NaMg4Pd5 (P4/mmm) by DFT (PBEsol) -> shear modulus 36 GPa, Young's modulus E 94 GPa
Y₂₇SiN₂₆ (Fm-3m) by r2SCANh -> formation energy from the elements -1.84 eV/atom
InBr (Cmcm), (010) facet by r2SCAN+rVV10 -> surface energy 0.20 J m-2
Mg₃BN₃ (P6₃/mmc) by DFT (r2SCAN) -> average volume per atom 12.3 Å³ per atom; vs observed: volume 12.46 Å³/atom (diffraction)
TmPt₃Si₂ (C2/m), (001) facet by DFT (r2SCAN) -> work function Φ 3.42 eV
TiTa₆W₅ (Immm), (001) facet by DFT (r2SCAN) -> r²SCAN adsorption energy E_ads of molecularly adsorbed CO₂ -3.05 eV
Na₂PO₃ (C2/m), (11-1) facet by DFT (r2SCAN) -> surface energy 0.40 J m-2
Zr₆₃Zn (Im-3m) by DFT (r2SCAN) (remark: the magnetic order is undecided) -> maximum magnetic moment on an individual atom 0.31 μB, magnetisation μ0M 0.01 T, spin polarization ratio at the Fermi energy (absolute value) 4 %